* cesium silver antimony chloride double perovskite: BLYP average volume per atom 34.3 Å³ per atom; vs expt.: volume = 30.32 Å³/atom (213 K, diffraction)
* ordered BaHf0.5Zr0.5O3 (P4/mmm), -1% [110] uniaxial strain: SevenNet-0 (machine-learned potential) average volume per atom 15.0 Å³ per atom
* LuAuGe (P63mc), +1.5% [11-20] uniaxial strain: MS2 average volume per atom 19.4 Å³ per atom; vs expt.: unstrained LuAuGe (P63mc): volume = 19.68 Å³/atom (diffraction)
* C15 YPt2: DFT-PBE average volume per atom 18.9 Å³ per atom; vs expt.: volume = 18.34 Å³/atom (diffraction)